ε-In2S3 | HSE06 | V/N: 22.1 Å³/atom; vs experiment: volume = 21.83 Å³/atom (diffraction)
BeZnSi2P4 (I-4) | PET-MAD-S 1.6 (machine-learned potential) | G_VRH: 61.15 GPa | aggregate Young's modulus Y (VRH): 149.0 GPa | elastic stiffness c11: 143.6 GPa | elastic stiffness c12: 58.78 GPa | elastic stiffness c13: 60.22 GPa | elastic stiffness c33: 146.9 GPa
Rh3Cu (P4/mmm) | r²SCAN | V/N: 13.2 Å³/atom
Mg2SiO4 (Fddd) | r²SCAN (remark: without LO-TO splitting) | highest phonon wavenumber at q = 0 (without LO–TO splitting): 991 cm⁻¹; vs experiment: Mg2SiO4 (spinel, Fd-3m): highest zone-centre phonon = 837 cm⁻¹ (powder, micro-Raman)
CsAuF6 (R-3m) | GGA-PBEsol (remark: without LO-TO splitting) | highest phonon wavenumber at q = 0 (without LO–TO splitting): 616 cm⁻¹; vs experiment: CsAuF6 (R-3): highest zone-centre phonon = 640 cm⁻¹ (powder, infrared absorption)
Tl2SCl6 (Immm) | r2SCAN+rVV10 (remark: doubtful) | directionally averaged hole effective mass (harmonic mean): 1.950 mₑ
LuScAu2O6 (P2/m), +3% biaxial strain in the (100) plane | GGA-PBEsol (remark: doubtful: the gap is so narrow that the bands may be crossed or inverted) | calculated direct band gap: 0.428 eV
IBrCl2 (P-1), at 2 GPa | MACE-MPA-0+D3(BJ) (machine-learned potential) | V/N: 28.3 Å³/atom
hexagonal BN | rVV10 (remark: without LO-TO splitting) | highest phonon wavenumber at q = 0 (without LO–TO splitting): 1325 cm⁻¹; vs experiment: highest zone-centre phonon = 1366 cm⁻¹ (hexagonal, AA' stacking, Raman spectroscopy)
ZrTa2Al4 (I4/mmm) | HSE06 | B_0: 145 GPa
NbTeS (P2/m) | RPA@r2SCAN | excess enthalpy over a mechanical mixture of P-3m1 NbTe2 and P-3m1 NbS2: -4.045 meV per atom
KLiMg3O4 (Cm) | GGA-PBEsol | directionally averaged hole effective mass (harmonic mean): 3.170 mₑ | G_VRH: 43.32 GPa | aggregate Young's modulus Y (VRH): 109.2 GPa | ν_H: 0.261 | aggregate compressional wave velocity V_P: 6.987 km/s
RbKMgCl4 (I4mm) | GGA-PBEsol | B_0: 23 GPa
Ca10CuAg (I4/mmm), -2.4% biaxial strain in the (110) plane | r2SCAN+rVV10 | V/N: 34.4 Å³/atom
Y2BiSbS6 (Pm) | r²SCAN | average electron effective mass: 0.71 mₑ
Sr3CaO4 (Pm-3m), +0.5% uniaxial strain along [001] | r²SCAN | strain-induced change in total energy: 0.068 meV per atom | σ (uniaxial, tension positive): 0.837 GPa